| Formula | Symmetry | Case | experimental value | Functional | Remark | Result |
|---|---|---|---|---|---|---|
| orthorhombic Br₃CsPb(010) surface | - | film thickness 4.5 Å | Br3CsPb (orthorhombic perovskite, Pnma): ionisation energy = 5.61 eV (film, UPS) | PBE | - | ionization potential 6.4 eV |
| tetragonal Pb₃SSeTe | I4mm | - | - | SevenNet-l3i5 (machine-learned potential) | - | ΔH_f -0.5 eV atom⁻¹ |
| PbAs2O6 | P-31m | - | - | MACE-MPA-0 (machine-learned potential) | - | Hill shear modulus 52.52 GPa; Young's modulus E in the Hill approximation 134.8 GPa; elastic constant C11 236.1 GPa; elastic constant C12 93.51 GPa; elastic constant C13 48.00 GPa; elastic constant C33 136.3 GPa |
| alpha-FeSi₂ | - | neutral B at an interstitial site, 24-atom supercell | - | PBE | - | largest displacement of a host atom 0.194 Å |
| CaO(110) surface | - | film thickness 13.7 Å | CaO (Fm-3m): mean surface energy = 1.31 J/m² (296 K, total surface energy, heat of solution) | r2SCAN | doubtful: it includes the strain energy of another functional's geometry | surface energy σ 1.7 J/m^2 |
| orthorhombic TaW | Imma | - | - | EAM (force field) | - | cell volume per atom 17 Å³/atom |
| monoclinic AlN₃ScY | P2/m | - | - | PBEsol | - | volumetric mass density 4.965 g cm⁻³; mean nearest-neighbour distance 2.203 Å; cell length a 5.517 Å; b-axis lattice constant 3.188 Å; c-axis lattice parameter 7.714 Å; lattice parameter β (conventional cell) 90.11 ° |
| HfS2 | P63mc | sheet, 4 layers | - | HSE06 | doubtful | ionization potential 6.8 eV |
| monoclinic Ge₅HfN₈ | Pm | - | - | HSE06@PBE | - | computed largest energy gap near the Fermi level 2.814 eV; computed electronic gap between occupied and empty levels 2.814 eV |
| tetragonal BaHfO₆PbSn | I-4 | - | - | PBE | - | electron effective mass 0.41 m0 |
| orthorhombic ordered NiGe₀.₂₅Si₀.₇₅ | Pmm2 | substitutional As impurity at the Si site (next to 6 Ni and 4 Si), doped with 8.33% arsenic | - | LAK | - | DOS near E_F (about ±0.4 eV) 0.327 states/eV per atom |
| AgGa4 | Ccce | - | - | optB88-vdW | doubtful: it includes the strain energy of another functional's geometry | ΔH_f 0.1 eV atom⁻¹ |
| beta-MoSi₂ | - | - | - | LDA | doubtful: the gap is so narrow that the bands may be crossed or inverted | computed smallest direct gap 0.480 eV |
| In4GaP5 | Imm2 | - | - | PET-OMat-S (machine-learned potential) | - | incompressibility 61 GPa |
| Zn5S4Se | R3m | - | - | PET-MAD-S 1.6 (machine-learned potential) | - | ΔH_f -1.0 eV atom⁻¹ |
| rhombohedral ordered CdS₀.₂Te₀.₈(11-20) surface | R3m | film thickness 4.6 Å | - | SCAN | - | ionization potential 5.7 eV |
| tetragonal Al₂NiRu(110) surface | P4/mmm | film thickness 4.2 Å | - | PBEsol | - | DOS near E_F (about ±0.2 eV) 0.874 states/eV per atom |
| Ni | - | - | ordered moment = 0.6 μB (fcc, for Ni, 0 K, neutron diffraction) | PBE | - | DOS near E_F (about ±0.2 eV) 1.581 states/eV per atom; average electron speed at the Fermi level 2.976 10⁵ m/s; spin polarization near the Fermi level -78.96 %; maximum local spin moment 0.697 Bohr magnetons |
| tetragonal PdPt(110) surface | I4₁/amd | film thickness 7.0 Å | - | PBE | - | electron work function 4.9 eV |
| monoclinic ordered W₀.₆Mo₀.₄N | Cm | substitutional Ta impurity at the W site (site 3 of 3), doped with 16.7% tantalum | - | AM05 | doubtful: the cells may differ in a second way, such as a distortion that only some of them made, so their differences needn't come from the stated change | DOS near E_F (about ±0.4 eV) 0.476 states/eV per atom |
| orthorhombic B₃N₂P | Cmc2₁ | - | - | PBE | - | ΔH_f -0.5 eV atom⁻¹ |
| tetragonal C₂HfSn | P-4m2 | - | - | LDA | - | highest Gamma-point phonon wavenumber of the calculated cell 728.3 1/cm |
| Sb2SeTe2 | - | sheet | - | PW91 | doubtful | ionization potential 5.1 eV |
| monoclinic Mo₄ReS₁₀ | Cm | atomically thin sheet, 2-layer | - | r2SCAN | - | electron work function 4.3 eV |
| hcp Co(0001) surface | - | film thickness 5.9 Å | Co (β (HCP), P63/mmc): mean surface energy = 2.1 J/m² | SevenNet-l3i5 (machine-learned potential) | - | surface energy σ 2.1 J/m^2 |
| AlSb(110) surface | - | film thickness 6.5 Å | - | PET-OMat-S (machine-learned potential) | - | surface energy σ 0.6 J/m^2 |
| ZrGe2Si3N8 | Pm | neutral N vacancy (site 8 of 8), 42-atom cell | - | HSE06 | doubtful: a missing or small moment may come from starting with too little spin, or none | computed largest energy gap near the Fermi level 1.948 eV; computed electronic gap between occupied and empty levels 0.000 eV; total magnetization of the cell 0.000 Bohr magnetons; maximum local spin moment 0.000 Bohr magnetons |
| Sn2SiGe3 | P3m1 | - | - | BLYP | doubtful: it includes the strain energy of another functional's geometry | ΔH_f 0.1 eV atom⁻¹ |
| monoclinic Ge₂O₆Ti | C2/c | - | - | vdW-DF-C09 | - | ΔH_f -2.2 eV atom⁻¹ |
| trigonal MnTe | P-3m1 | substitutional Zn impurity at the Mn site, -3% biaxial strain in the (0001) plane, 1/18 doping | - | PBE | - | cell length a 3.964 Å; c-axis lattice parameter 6.652 Å; mean dopant-site bond length (CN = 6) 2.839 Å; relative variation of the volume per atom 0.325 % |
| orthorhombic Si₅Sn(010) surface | Imm2 | 5.9 Å layer with hydrogen surface passivation | - | r²SCAN+rVV10 | - | computed smallest direct gap 1.315 eV |
| 2H-WSSe | P63mc | - | WSSe (P3m1): optical gap = 1.84 eV (film, 1 layer, photoluminescence band centre) | PBE | - | computed bandgap energy 0.8 eV |